Computed values

## NiLa2O4 [#64]
DFT-HSE06 results
remark: doubtful: it relaxed to a cell whose proportions differ from the given one's by over 8%
max. atomic spin moment m_s: 1.725 μ_B
observed: ordered moment 1.7 μB (for Ni, roughly, by neutron diffraction)

## BiSnSe3(0 1 0) [#11], 8.1 Å film
DFT-r2SCAN results
electron affinity: 4.08 eV

## CuTi3 [#123]
PET-OMat-S (machine-learned potential) results
average volume per atom: 15.8 Å3/atom
observed: volume 15.53 Å³/atom (diffraction)

## Ni3Pt2Co3 [#115]
DFT-PBEsol results
average DOS within approximately ±0.4 eV of the Fermi level: 1.233 states/eV per atom
spin polarization P close to the Fermi level: -54.64 %
max. atomic spin moment m_s: 1.810 μ_B

## Mg2Pb5S5Se2 [Cm], Cl substituting for S (site 5 of 5), 1 in 15
PET-OMat-S (machine-learned potential) results
substitution energy E_sub: -0.83 eV

## Ga3Ca5 [#69], Sr_{Ca} (4-fold site), 1 in 20
r²SCAN+SOC results
remark: doubtful: it includes the strain energy of another functional's geometry
substitution energy E_sub: 0.20 eV

## TaNb4Se2S2 [C2/m], P substituting for S, 1 in 6
DFT-HSE06 results
average DOS within approximately ±0.4 eV of the Fermi level: 0.373 states/eV per atom

## InAgAu, film, in (001) orientation,, about 9 Å thick, with Sn for the outermost Au
HSEsol results
remark: doubtful
average DOS within approximately ±0.2 eV of the Fermi level: 0.265 states/eV per atom

## SmCsS2(11-20) [#166], 4.2 Å film
DFT-PBEsol results
surface energy per unit area: 0.46 J/m2

## CoNiGe [Pmc21], (100) surface, 9.4 Å film
DFT-HSE06 results
remark: doubtful: it includes the strain energy of another functional's geometry
surface energy per unit area: -0.07 J/m2

## MoTiSTe3 [#156]
DFT (LDA) results
calculated energy separation between the highest filled and lowest empty states: 0.053 eV

## AlRhIrMg(1 1 0) [#216], 6.4 Å film
DFT-r2SCAN results
average nearest-neighbor distance: 2.564 Å
z_max − z_min of the slab's atomic positions: 4.824 Å
shortest nearest-neighbor distance: 2.519 Å